[MACE-MPA-0 (machine-learned potential)] fcc nickel, relaxed from Fmmm: volume = 11 Å³ per atom; vs lab value: volume = 10.94 Å³/atom (diffraction)
[DFT (PBE)] InGaO3 in R3, R3-ordered, unlike-pair fraction 88%: volume = 12 Å³ per atom; vs lab value: InGaO3 (P63/mmc): volume = 11.42 Å³/atom (diffraction)
[DFT (PBE)] Sm2Ni2Cd in P4/mbm: volume = 21 Å³ per atom
[PET-OMAD-S+D3(BJ) (machine-learned potential)] HfSi7C8 in Pm: volume = 11 Å³ per atom
[rSCAN] bcc zirconium, at p = 1.5 GPa: volume = 22 Å³ per atom; vs lab value: Zr (Im-3m) at ambient pressure: volume = 23.72 Å³/atom (diffraction)
[DFT (PBE)] LiAg3Cl2Br2 in P4mm: volume = 23 Å³ per atom
[PET-MAD-S 1.6+D3(BJ) (machine-learned potential)] ordered K0.5Cs0.5Cl0.5I0.5 in P4/mmm, at p = 1 GPa: volume = 42 Å³ per atom
[r2SCAN meta-GGA] KI in Cmcm: volume = 42 Å³ per atom; vs lab value: KI (Fm-3m): volume = 44.09 Å³/atom (diffraction)
[MACE-MPA-0 (machine-learned potential)] rock-salt RbF in Fm-3m: volume = 23 Å³ per atom; vs lab value: volume = 22.43 Å³/atom (diffraction)
[DFT (PBEsol)] ordered PbTi0.5Hf0.5O3 in Amm2 (remark: doubtful): volume = 13 Å³ per atom
[MACE-MPA-0 (machine-learned potential)] BaTaO3 in Pm-3m: volume = 14 Å³ per atom
[DFT (PBEsol)] ScGa3Al2N6 in P3m1, at p = 4 GPa: volume = 11 Å³ per atom